Simulation summary

Ag1 Br2 Na1 in P4/mmm by BLYP -> minimum optical phonon frequency ω_min at the Γ point (imaginary modes negative) 37.79 cm^-1
Mg1 O4 Sn1 Zn2 in P3m1 by GGA-PBE -> minimum optical phonon frequency ω_min at the Γ point (imaginary modes negative) 22.69 cm^-1
Hf1 O6 Sr2 Zr1 in Pmm2 by MACE-MPA-0 (machine-learned potential) -> minimum optical phonon frequency ω_min at the Γ point (imaginary modes negative) 44.46 cm^-1
Ga4TeSeS2 in P3m1, +0.8% biaxial strain in the (0001) plane by PBE+D3(BJ) -> minimum optical phonon frequency ω_min at the Γ point (imaginary modes negative) 21.43 cm^-1
marcasite-type RuAs2 in Pnnm by r²SCAN -> minimum optical phonon frequency ω_min at the Γ point (imaginary modes negative) 134.0 cm^-1
Mo1 S3 Se1 W1 in P3m1, biaxially strained by +0.5% in the (0001) plane by PBE+D3(BJ) -> minimum optical phonon frequency ω_min at the Γ point (imaginary modes negative) 31.08 cm^-1
NaAuAs in P63/mmc by WC -> minimum optical phonon frequency ω_min at the Γ point (imaginary modes negative) 33.66 cm^-1
Cd7 Te8 Zn1 in P3m1 by Stillinger-Weber (force field) -> minimum optical phonon frequency ω_min at the Γ point (imaginary modes negative) 18.51 cm^-1
chalcopyrite CuInSe2 in I-42d by SevenNet-l3i5 (machine-learned potential) -> minimum optical phonon frequency ω_min at the Γ point (imaginary modes negative) 54.07 cm^-1
B1 Be2 F2 O3 Rb1 in R32 by GGA-PBE -> minimum optical phonon frequency ω_min at the Γ point (imaginary modes negative) 72.46 cm^-1, ⟨ε∞⟩ 2.187, long-wavelength index of refraction (isotropic average) 1.479, optical birefringence (extraordinary minus ordinary) -0.081; vs experiment: size of the birefringence = 0.078 (at 400 nm)
TiSiO4 in Cmmm, on the lattice of GeSiO4 by GGA-PBEsol -> minimum optical phonon frequency ω_min at the Γ point (imaginary modes negative) 113.0 cm^-1
Al1 Ga3 N4 in P-43m by GGA-PBEsol -> minimum optical phonon frequency ω_min at the Γ point (imaginary modes negative) 189.0 cm^-1, ⟨ε∞⟩ 5.513, long-wavelength index of refraction (isotropic average) 2.348, optical birefringence (extraordinary minus ordinary) 0.000
As2 In4 P1 Sb1 in P3m1 by r²SCAN -> minimum optical phonon frequency ω_min at the Γ point (imaginary modes negative) 31.34 cm^-1
Cd3 Hg1 S2 Se2 in Pmm2 by MACE-MPA-0 (machine-learned potential) -> minimum optical phonon frequency ω_min at the Γ point (imaginary modes negative) 22.37 cm^-1
Ba2 O6 Ti1 Zr1 in Amm2 by rigid-ion Morse (force field) (remark: doubtful) -> minimum optical phonon frequency ω_min at the Γ point (imaginary modes negative) 104.3 cm^-1
Al3 Ti1 Zn1 Zr3 in Pm by PET-OMat-S (machine-learned potential) -> minimum optical phonon frequency ω_min at the Γ point (imaginary modes negative) 71.11 cm^-1
SrMg2 in P63/mmc by MACE-MPA-0 (machine-learned potential) -> minimum optical phonon frequency ω_min at the Γ point (imaginary modes negative) 57.87 cm^-1
Si1 Zr1 in Cmmm, cell parameters taken from TiSi by MACE-MPA-0 (machine-learned potential) -> minimum optical phonon frequency ω_min at the Γ point (imaginary modes negative) 176.2 cm^-1
Ge2 Na1 in P-3m1, cell parameters taken from SrGe2 by GGA-PBEsol -> minimum optical phonon frequency ω_min at the Γ point (imaginary modes negative) 102.6 cm^-1
Mg1 N2 Sn1 in R3m, uniaxially strained by +3% along [0001] by GGA-PBE -> minimum optical phonon frequency ω_min at the Γ point (imaginary modes negative) 121.7 cm^-1
Bi1 Sb1 Se1 Te2 in R3m by PBE+D3(BJ) -> minimum optical phonon frequency ω_min at the Γ point (imaginary modes negative) 45.39 cm^-1
H2 Na1 O2 Rb1 in Pm, biaxially strained by +2% in the (001) plane by GGA-PBE -> minimum optical phonon frequency ω_min at the Γ point (imaginary modes negative) 58.03 cm^-1
hexagonal La2O3 by GGA-PBEsol -> minimum optical phonon frequency ω_min at the Γ point (imaginary modes negative) 104.0 cm^-1, ⟨ε∞⟩ 4.873, long-wavelength index of refraction (isotropic average) 2.207, optical birefringence (extraordinary minus ordinary) -0.016; vs experiment: electronic permittivity = 4 (refractive index squared), refractive index = 2
Ge1 Si1 in R-3m, uniaxial strain ∥ [11-20]: +2%, transverse dimensions constant by GFN1-xTB (tight binding) -> minimum optical phonon frequency ω_min at the Γ point (imaginary modes negative) 66.18 cm^-1
Ni1 Si1 in Pmmn, uniaxially strained by +1.2% along [010] by GGA-PBEsol -> minimum optical phonon frequency ω_min at the Γ point (imaginary modes negative) 175.4 cm^-1
zinc-blende AlP in F-43m, +1.6% biaxial strain in the (001) plane by r²SCAN -> minimum optical phonon frequency ω_min at the Γ point (imaginary modes negative) 428.9 cm^-1
alpha-quartz SiO2, biaxially strained by +3.6% in the (0001) plane by GGA-PBEsol -> minimum optical phonon frequency ω_min at the Γ point (imaginary modes negative) 98.02 cm^-1, ⟨ε∞⟩ 2.392, long-wavelength index of refraction (isotropic average) 1.547, optical birefringence (extraordinary minus ordinary) -0.003; vs experiment: unstrained SiO2 (quartz, P3121): refractive index = 1.544 (optical frequencies), size of the birefringence = 0.009 (approximate value); unstrained SiO2 (α-quartz, P3121): electronic permittivity = 2.4
GeSiO4 in P2, -1% uniaxial strain along [001] by GGA-PBEsol -> minimum optical phonon frequency ω_min at the Γ point (imaginary modes negative) 62.35 cm^-1, ⟨ε∞⟩ 2.826, long-wavelength index of refraction (isotropic average) 1.681
B1 InN, uniaxially strained by +1.5% along [001] by GGA-PBEsol -> minimum optical phonon frequency ω_min at the Γ point (imaginary modes negative) 216.8 cm^-1
tetragonal PbTiO3 in P4mm, +1.5% biaxial strain in the (100) plane, other dimensions held by GGA-PBEsol -> minimum optical phonon frequency ω_min at the Γ point (imaginary modes negative) 85.17 cm^-1
C3 Si2 Sn1 in I-4m2 by PET-OMat-S (machine-learned potential) -> minimum optical phonon frequency ω_min at the Γ point (imaginary modes negative) 182.2 cm^-1
Ca2 O6 Sn1 Zr1 in I4/m by SevenNet-0 (machine-learned potential) -> minimum optical phonon frequency ω_min at the Γ point (imaginary modes negative) -170.0 cm^-1